Calculated properties

formula, space group, functional, V/N [Å³ per atom], experimental value
LaPd2Zn2, Fmmm, PBEsol, 18.9, -
Bi2Sb2Se3Te3, P2/m, HSE06+D3, 30.7, -
BaMgIn3, I-4m2, PBEsol, 28.3, -
Sc6PtSeS, P-6, r2SCAN, 19.6, -
CaWO4, I4_1/amd, r2SCAN+rVV10, 14.8, CaWO4 (I41/a): volume 13.03 Å³/atom (diffraction)
TiRhSi, Pnma, r2SCAN, 14.3, -
LaRhNiP2, P4/nmm, r2SCAN, 16.0, -
cubic SrSnO3, -, PBEsol, 13.4, SrSnO3 (Pnma): volume 13.13 Å³/atom (diffraction)
InCuBi, F-43m, PET-OMat-S (machine-learned potential), 24.5, -
Ti4Nb4Mo4CoCu3, P-43m, MACE-MPA-0 (machine-learned potential), 15.4, -
Ti4Nb4Mo4Co3Cu, P-43m, PBEsol, 14.7, -
Ir2Pt2Ni, C2/m, SevenNet-l3i5 (machine-learned potential), 14.4, -
Nb2CN, Cmc2_1, r2SCAN, 11.2, -
Co4AgAl5, P4/mmm, r2SCAN+rVV10, 12.2, -
MgZrRhIn, F-43m, PBEsol, 17.6, -
Mg2Ge, P-62m, LDA, 19.7, -
WPd4, R-3m, r2SCAN, 15.0, -
Fe5CoPd3Pt, Pmm2, r2SCAN, 13.4, -
Na2TiF6, P-31m, SevenNet-0 (machine-learned potential), 13.5, Na2TiF6 (P-3m1): volume 13.93 Å³/atom (diffraction)
Zr2O2TeS, Imma, r2SCAN+D3(BJ), 18.4, -
CdHg3S3Se, Amm2, MS2, 26.7, -
ErAu2Sn, I4/mmm, HSE06, 21.2, -
rock-salt CdS, Fm-3m, SCAN+rVV10, 20.0, CdS (F-43m): volume 24.81 Å³/atom (diffraction)
CaAuMg2Ga, Fmm2, r2SCAN, 22.4, -
Co, P6/mmm, MACE-MPA-0 (machine-learned potential), 11.2, Co (Fm-3m): volume 11.17 Å³/atom (diffraction)
Ti5TaIn4, P4/mmm, PET-OMat-S (machine-learned potential), 19.0, -
monoclinic Ba2BiSbO6, -, r2SCAN, 15.7, volume 15.54 Å³/atom (diffraction)
SiAsS, P-1, vdW-DF2, 26.2, -
Zr4FeGa, P4/mcc, PBEsol, 18.9, -
Ir3Si2, P-3m1, r2SCAN+SOC, 14.1, -
CdZn4S2Te3, R3m, PBEsol, 25.5, -
MnPd3Al4, P4/mmm, PBEsol, 13.6, -